Calculated properties

orthorhombic CuMn3Ge4O12 (Immm, no. 71) was studied in r2SCAN, where its calculated band gap equals 0.18 eV.
Within DD-r2SCANH with spin-orbit coupling, tetragonal copper(I) vanadate (I-42m, no. 121) is found to have a calculated band gap of 1.32 eV. Experimentally, it has an optical gap of 1.17 eV (roughly, at an unstated temperature, by diffuse reflectance, on a powder).
Sc2FeRu (I4/mmm) was studied in r2SCAN, where its calculated band gap equals 0.00 eV.
Within PBE, V5Ga2Ge (I4/mcm) (no spin) is found to have a calculated band gap of 0.00 eV.
trigonal gallium suboxide (P-3m1, no. 164) was studied in r2SCANh, where its calculated band gap equals 0.00 eV.
Within DD-r2SCANH with spin-orbit coupling, orthorhombic Ba2Be2HfO6 (Immm, no. 71) is found to have a calculated band gap of 7.16 eV.
hexagonal thallium(I) orthoborate (P63/m, no. 176) was studied in DD-r2SCANH with spin-orbit coupling, where its calculated band gap equals 2.42 eV.
monoclinic Ba2Bi2O2Se3 (C2/m, no. 12) was studied in HSE06, where its calculated band gap equals 1.88 eV.
Within r2SCAN+U+rVV10, Sr3Fe3O8 (C2/m) is found to have a calculated band gap of 0.00 eV.
trigonal NaLiCdSe2 (P3m1, no. 156) was studied in r2SCANh, where its calculated band gap equals 2.21 eV.
monoclinic AgPb2Br5 (C2/c, no. 15) was studied in PBE, where its calculated band gap equals 1.95 eV.
DyAuSi (P-6m2) was studied in r2SCAN (remark: 4f levels left out), where its calculated band gap equals 0.00 eV.
orthorhombic CrSbO3 (Pnma, no. 62) was studied in r2SCAN+U, where its calculated band gap equals 1.73 eV.
AlN (Fm-3m) was studied in r2SCAN+rVV10, where its calculated band gap equals 5.54 eV. Experimentally, AlN (phase not stated) has a band gap of 6.0 eV (gate dielectric).
hexagonal MgMoN2 (P63/mmc, no. 194) was studied in HSE06, where its calculated band gap equals 1.24 eV.
Within DD-r2SCANH with spin-orbit coupling, monoclinic cadmium disulfate (P21/c, no. 14) is found to have a calculated band gap of 8.99 eV.
Within r2SCAN+rVV10, rhombohedral Cs2AuBr (R-3m, no. 166) is found to have a calculated band gap of 3.18 eV.
orthorhombic CsRbLuYO4 (Pmm2, no. 25) was studied in HSE06, where its calculated band gap equals 4.33 eV.
orthorhombic K2Mg3SiP4 (C222, no. 21) was studied in DD-RSH-CAM, where its calculated band gap equals 2.39 eV.
tetragonal V5B2P (I4/mcm, no. 140) was studied in PBE, where its calculated band gap equals 0.00 eV.
Within HSEsol, rhombohedral KNa2Cu3P2 (R-3m, no. 166) is found to have a calculated band gap of 1.26 eV.
Ba2FeO4 (Cmce) was studied in r2SCAN+U, where its calculated band gap equals 1.16 eV.
monoclinic Pb2(C2O4)Cl2 (C2/m, no. 12) was studied in r2SCAN+rVV10, where its calculated band gap equals 3.13 eV.
monoclinic GdBi2AuO6 (P2/m, no. 10) was studied in r2SCAN, where its calculated band gap equals 1.27 eV.
Within r2SCAN+U+rVV10, Na2MnF6 (P-31m) is found to have a calculated band gap of 3.65 eV.
Within HSE06, monoclinic KAs2Te (P21/m, no. 11) is found to have a calculated band gap of 1.44 eV.
Within HSE06, Cs2S (Pbca) is found to have a calculated band gap of 2.89 eV.
trigonal Ti5Se4S2Cl8 (P3, no. 143) was studied in HSE06, where its calculated band gap equals 0.42 eV.
Within HSE06, orthorhombic Pb2HfF8 (Pnma, no. 62) is found to have a calculated band gap of 6.99 eV.
Within HSE06, cubic lithium monoboride (Pn-3m, no. 224) is found to have a calculated band gap of 1.51 eV.
Within PBEsol, cubic Sc2Co8Ni13B6 (Fm-3m, no. 225) is found to have a calculated band gap of 0.00 eV.
LuYI3Cl3 (C2) was studied in r2SCAN+rVV10, where its calculated band gap equals 3.49 eV.